Calculated properties

| Crystal | Symmetry | Case | Method | Remark | Result | experiment |
|---|---|---|---|---|---|---|
| C28H18N2O2 | P21/c, monoclinic | - | r2SCAN+D3(BJ) | - | minimum optical phonon frequency ω_min at the Γ point (imaginary modes negative) 23.71 cm-1 | - |
| As2Te3 | R-3c, rhombohedral | constrained to the Sb2Te3 lattice | TASK | - | calculated lowest direct band-gap energy E_dir 0.785 eV | unstrained As2Te3 (C2/m): band gap 1.0 eV (298 K) |
| CaMoMnP2 | I-4m2, tetragonal | - | PET-OMat-S (machine-learned potential) | without LO-TO splitting | highest Γ-point phonon frequency 371 cm-1 | - |
| BaHfV2O8 | P-3m1, trigonal | - | CHGNet 0.3.0 (machine-learned potential) | - | minimum optical phonon frequency ω_min at the Γ point (imaginary modes negative) 30.70 cm-1 | - |
| CeFe2Al3 | P6/mmm, hexagonal | - | SevenNet-0 (machine-learned potential) | not the ground state | Hill-averaged shear modulus GH 45.37 GPa; Young's modulus (Voigt–Reuss–Hill average) 118.2 GPa; c11 132.3 GPa; c12 73.59 GPa; c13 75.42 GPa; c33 199.1 GPa | - |
| MoP | P63/mmc, hexagonal | biaxially strained by +2% in the (0001) plane, cell otherwise fixed | DFT (r2SCAN) | - | DOS near EF (about ±0.2 eV) 0.422 states/eV per atom; avg. Fermi velocity vF 5.874 10⁵ m/s; strain-induced change in total energy 15.56 meV/atom; avg. in-plane stress (+ = tension) 8.518 GPa | - |
| Ir8Ni | I4/mmm, tetragonal | - | SevenNet-l3i5 (machine-learned potential) | - | c44 156.0 GPa; VRH Poisson's ratio 0.343; longitudinal wave velocity of the polycrystalline aggregate 4.831 km/s; shear sound speed (polycrystalline) 2.360 km/s; Debye temperature (elastic) 325.5 K | - |
| Nb2Rh | Fmmm, orthorhombic | - | hybrid DFT (HSE06) | - | K0 215 GPa | - |
| C8H12N4 | P-1, triclinic | ε = +2.4% along [001], all other strain components zero | HSE06+D3 | - | ⟨dNN⟩ 1.143 angstrom; shortest C nearest-neighbour distance 1.089 angstrom; longest C bond length in the first coordination shell 1.529 angstrom | - |
| ScBN2 | C2/m, monoclinic | ε = +2% along [100], all other strain components zero | DFT (r2SCAN) | - | DOS near EF (about ±0.2 eV) 0.075 states/eV per atom; strain-induced change in total energy 5.054 meV/atom; applied uniaxial stress (σ > 0 for tension) 8.796 GPa | - |
| Sr4CaZn | P4/mmm, tetragonal | (001) in-plane biaxial strain of -3.6% | optPBE-vdW | - | mean atomic volume 41.5 Å³ per atom | - |
| chalcopyrite CdGeAs2 | I-42d, tetragonal | - | HSE12s | - | calculated lowest direct band-gap energy E_dir 0.561 eV | band gap 0.57 eV |
| WNi4 | I4/m, tetragonal | ε = +2.4% along [110], all other strain components zero | DFT (LDA) | - | DOS near EF (about ±0.2 eV) 0.935 states/eV per atom | - |
| Pt2GeSi2 | P63/mmc | on the lattice of Pt2SnSi2 | HSE03+SOC | - | calculated band-gap energy 0.00 eV | - |
| Y7In2Se3 | C2/m, monoclinic | (001) in-plane biaxial strain of +3% | DFT (r2SCAN) | - | length of lattice vector a 6.865 angstrom; lattice parameter b 11.88 angstrom; c lattice constant 8.576 angstrom; ρ 5.366 g/cc; ⟨dNN⟩ 2.933 angstrom; shortest Se nearest-neighbour distance 2.811 angstrom | - |
| SnH4 | I-43m, cubic | - | HSE06+D3 | doubtful: two programs disagree under rev-vdW-DF2 | mean atomic volume 17.7 Å³ per atom | - |